C10H8Cl2CuN2 (P-1): theory against experiment

### Volume
| source | value | notes |
|---|---|---|
| measured | 11.06 Å³/atom | 120 K, diffraction |
| r²SCAN+rVV10 | 10.68 Å³/atom | calculated |